We ran PBEsol+DMFT at 600 K with a fixed double counting, paramagnetic on tetragonal V3MnFe2 in P4/mmm (double counting: fixed, bands: pbesol, kelvin: 600) and found that its paramagnetic DMFT band gap is 0.0 eV, its m*/m_band (DMFT) is 2.06, its DMFT Sommerfeld coefficient per mole of formula units is 60.8 mJ/(mol K²), its largest long-lived local moment along one axis in paramagnetic DMFT is 0.94 μB and its maximum root-mean-square z component of the instantaneous local moment in DMFT is 2.01 μB.
We ran r2SCAN+rVV10 on Pt3S2 in Pnnm and found that its magnetic moment per atom is 0.00 μB per atom.
When orthorhombic Co2PtCu2 in Cmmm is calculated with r2SCAN (remark: the magnetic order is undecided), the magnetic moment per atom is 0.00 μB per atom.
We ran r2SCAN on monoclinic Sr3CaH6F2 in Pm and found that its mass density is 3.35 g/cc, its energy relative to competing phases is 22 meV/atom and its atomisation energy per atom is 3.47 eV per atom.
When Sr2Mn3ZnGe4 in P-4m2 is calculated with r2SCAN, the theoretical VBM–CBM gap is 0.00 eV.
When Ni2Pd4Te in P4/mmm is calculated with r2SCAN, the mass density is 9.99 g/cc, the energy relative to competing phases is 93 meV/atom, the atomisation energy per atom is 4.07 eV per atom and the density of states at the Fermi level is 0.44 per eV per atom.
We ran r2SCAN on cubic ScMn7Co16Si8 in Fm-3m and found that its shear modulus G is 122 GPa and its Young's modulus is 310 GPa.
We ran r2SCAN on cubic Ca2RuH6 in Fm-3m and found that its incompressibility is 61 GPa.
When monoclinic TiSbCO5 in P2_1/c is calculated with r2SCAN+U+rVV10, the volume per atom is 12.6 Å^3/atom.
We ran r2SCAN+U+rVV10 on Cu2Cr3F21 in P-1 and found that its volume per atom is 13.2 Å^3/atom.
We ran r2SCAN on monoclinic Ca3LaGaSb4 in P2_1/m and found that its mass density is 4.86 g/cc, its energy relative to competing phases is 34 meV/atom and its atomisation energy per atom is 3.66 eV per atom.
When orthorhombic ZnHf2O5 in Pnma is calculated with r2SCAN, the magnetic moment per atom is 0.00 μB per atom.
We ran r2SCAN+rVV10 on MoSn3As6 in P21 and found that its formation energy is -0.08 eV per atom.
When triclinic NiSi2O5 in P1 is calculated with r2SCAN+U, the mass density is 2.90 g/cc and the energy relative to competing phases is 43 meV/atom.
We ran HSE06 on rhombohedral SrLuMgZr2N5 in R3m and found that its theoretical VBM–CBM gap is 1.46 eV.
When NaAlGe2P4 in I-4 is calculated with HSE06, the volume per atom is 21.8 Å^3/atom.
We ran r2SCAN on cubic copper monofluoride in Fm-3m (remark: the magnetic order is undecided) and found that its magnetic moment per atom is 0.03 μB per atom.
When monoclinic Fe2O(AsO4) in P2_1/c is calculated with r2SCAN+U, the formation energy is -1.56 eV per atom.
When triclinic copper(I) ferrite in P-1 is calculated with r2SCAN+U, the volume per atom is 13.1 Å^3/atom. When CuFeO2 (R-3m) is measured, the volume is 11.41 Å³/atom (diffraction).
We ran r2SCAN+U on inverse trirutile Cr2TeO6 and found that its shear modulus G is 117 GPa and its Young's modulus is 299 GPa.
When tetragonal RhNbO4 in P-42_1m is calculated with HSEsol, the magnetic moment per atom is 0.00 μB per atom.
When TaCO4 in I41/a is calculated with r2SCAN+rVV10, the volume per atom is 13.7 Å^3/atom.
When MoO in P41 is calculated with r2SCAN, the formation energy is -1.48 eV per atom.
When monoclinic Mg3MoN4 in C2/m is calculated with r2SCAN, the formation energy is -0.84 eV per atom.
When triclinic ScZr3N5 in P-1 is calculated with r2SCAN, the theoretical E_g (direct) is 1.60 eV.
When Ti2VAl in Fm-3m is calculated with r2SCAN, the mass density is 4.51 g/cc, the energy relative to competing phases is 25 meV/atom, the atomisation energy per atom is 4.67 eV per atom and the density of states at the Fermi level is 0.54 per eV per atom.
We ran r2SCAN+U+rVV10 on CrRuSbO7 in C2 (remark: the magnetic order is undecided) and found that its magnetic moment per atom is 0.21 μB per atom.
When orthorhombic CrSnF7 in Imma is calculated with r2SCAN+U+rVV10, the theoretical VBM–CBM gap is 3.85 eV.
When a (311)-oriented cubic TaNiSn surface in F-43m (no spin) is calculated with r2SCAN (remark: perhaps lowered by a distortion), the γ_surf is 1.65 J/m².
We ran r2SCAN on orthorhombic NiPdAu in Cmcm and found that its mass density is 13.82 g/cc, its atomisation energy per atom is 4.07 eV per atom and its density of states at the Fermi level is 0.719 per eV per atom.
We ran r2SCAN+U on Lu2NiO4 in P21 and found that its magnetic moment per atom is 0.00 μB per atom.
We ran r2SCAN on monoclinic SrY3HfN5 in P2_1/m and found that its volume per atom is 14.5 Å^3/atom.